DFT results

| Formula | Symmetry | System | Functional | Remark | Result | experimental value |
|---|---|---|---|---|---|---|
| MnAu5 | Cmmm | - | PBEsol+DMFT | - | largest long-lived d-shell local moment in the paramagnetic state 3.953 μ_B; highest instantaneous on-site magnetic moment of the d electrons 4.025 μ_B | - |
| Ba2Au4ZnGaIn2 | C222, #21 | - | r2SCAN+SOC | - | DOS near EF (about ±0.4 eV) 0.519 states/eV per atom; alloy formation enthalpy from the I-4m2 parent compounds BaAu2ZnIn and BaAu2GaIn 1.666 meV per atom | - |
| InGa4P2As3 | R3m, #160 | under biaxial strain of -2.4% in the (0001) plane | r2SCAN | - | minimum optical phonon frequency ω_min at the Γ point (imaginary modes negative) 42.96 cm⁻¹ | - |
| Li2AgAsS4 | I-42m | +1.5% biaxial strain in the (100) plane | HSE06 | - | calculated lowest direct band-gap energy E_dir 2.933 eV | - |
| TiVMoPt | F-43m | - | MACE-MPA-0 (machine-learned potential) | - | bulk modulus K 228 GPa | - |
| La2PtGa3 | Imm2, #44 | - | PET-OMAD-S (machine-learned potential) | - | G_VRH 24.78 GPa; E_VRH 67.28 GPa; Poisson's ratio (Hill) 0.357; isotropic aggregate VP 3.666 km s⁻¹; polycrystalline shear wave velocity 1.727 km s⁻¹; θD from elastic constants 204.3 K | - |
| WRu3N4 | P3m1, #156 | - | r2SCAN | - | mean atomic volume 11 A^3/atom | - |
| SrBiAsO6 | P312, #149 | under biaxial strain of +1.2% in the (0001) plane | DSH | - | calculated lowest direct band-gap energy E_dir 4.667 eV | - |
| LaCoGa3 | I4mm, #107 | keeping the LaCoSi3 lattice | HSE06 | - | calculated VBM–CBM gap 0.0 eV | - |
| Y3Co2Ni | P4/mmm | - | PBEsol | - | net magnetic moment μ 0.2 μB per atom | - |
| ZrTiV2N2 | Pm, #6 | - | PET-OMat-S (machine-learned potential) | - | formation energy -1.1 eV per atom | - |
| BN | Fmm2 | - | rVV10 | - | minimum optical phonon frequency ω_min at the Γ point (imaginary modes negative) 748.4 cm⁻¹ | - |
| CaLa2Ni2 | P2/m, #10 | - | PBEsol | - | DOS near EF (about ±0.4 eV) 0.887 states/eV per atom | - |
| ordered Mg0.25Hg0.75O | I4/mmm, #139 | - | LAK | - | DOS near EF (about ±0.2 eV) 0.077 states/eV per atom | - |
| Pd2Cu2Zn | I4/mmm, #139 | - | r2SCAN | - | D_calc 10.25 g cm⁻³; mean distance to the closest neighbouring atom 2.539 Å; length of lattice vector a 2.909 Å; cell length c 15.51 Å; average distance from the Cu site to its 12 nearest neighbors 2.658 Å | - |
| HgGaAsS | R3m, #160 | - | PBEsol | - | minimum optical phonon frequency ω_min at the Γ point (imaginary modes negative) 34.16 cm⁻¹; average κL at room temperature 3.869 W/(m·K); lattice thermal conductivity κ⊥ (normal to c) at room temperature 4.494 W/(m·K); orientation-averaged phonon thermal conductivity at room temperature for isotopically pure material 3.898 W/(m·K) | - |
| Heusler Rh2CuSn | - | - | PET-OMat-S (machine-learned potential) | - | mean atomic volume 15 A^3/atom | volume = 14.51 Å³/atom (diffraction) |
| CdAlGaSe3Te | P1, #1 | - | PBEsol | - | mean atomic volume 27 A^3/atom | - |
| AuNi2Zn | I-4m2, #119 | - | optB86b-vdW | - | formation energy -0.1 eV per atom | - |
| MgZn2Cd2Te5 | P1 | - | r2SCAN | - | formation energy -0.7 eV per atom | - |
| LaRuGe | P63/mmc | - | HSE03+SOC | - | DOS near EF (about ±0.2 eV) 0.681 states/eV per atom | - |
| TlCu3O2 | P-3m1, #164 | - | HSE06 | doubtful: two programs disagree under PBEsol | formation energy -0.5 eV per atom | - |
| Mn5Hg3S8 | P3m1, #156 | - | PBEsol | not the ground state | formation energy -0.3 eV per atom | - |
| ZnS | P42/mnm | - | r2SCAN | doubtful | c-axis lattice thermal conductivity at room temperature 20.58 W/(m·K) | ZnS (F-43m): thermal conductivity = 27.2 W/(m K) (298 K, multispectral-grade CVD) |
| TaZr2Mo5 | I4/mmm, #139 | - | r2SCAN+SOC | - | calculated VBM–CBM gap 0.0 eV | - |
| BeZn3Se3Te | P3m1, #156 | - | DD-RSH-CAM | - | calculated lowest direct band-gap energy E_dir 2.166 eV | - |
| B2 KH | - | under biaxial strain of +1.2% in the (001) plane | r2SCAN | - | minimum optical phonon frequency ω_min at the Γ point (imaginary modes negative) 405.2 cm⁻¹; mean clamped-ion dielectric constant 2.877; directionally averaged long-wavelength refractive index 1.696; birefringence (ne − no) -0.004 | unstrained KH (cubic, Fm-3m): refractive index = 1.453 (at 589 nm) |
| CsNaHgSe2 | I-4m2, #119 | - | HSE06 | - | calculated lowest direct band-gap energy E_dir 1.391 eV | - |
| TaVGa | Imma | -0.5% biaxial strain in the (100) plane | r2SCAN | - | d_max from V to its first coordination shell 2.525 Å; (100) out-of-plane strain 0.439 % | - |
| Ta10PdPt | C2/m | - | r2SCAN | - | mean atomic volume 17 A^3/atom | - |
| ordered Cs0.4Li0.6At | C2/m, #12 | under biaxial strain of +1.2% in the (100) plane | optB88-vdW | - | E_strained − E_unstrained 0.702 meV per atom; mean in-plane normal stress in the tension-positive convention 0.205 GPa | - |
| TaWRu4Ag2 | C2/m, #12 | - | HSE06 | - | formation energy 0.2 eV per atom | - |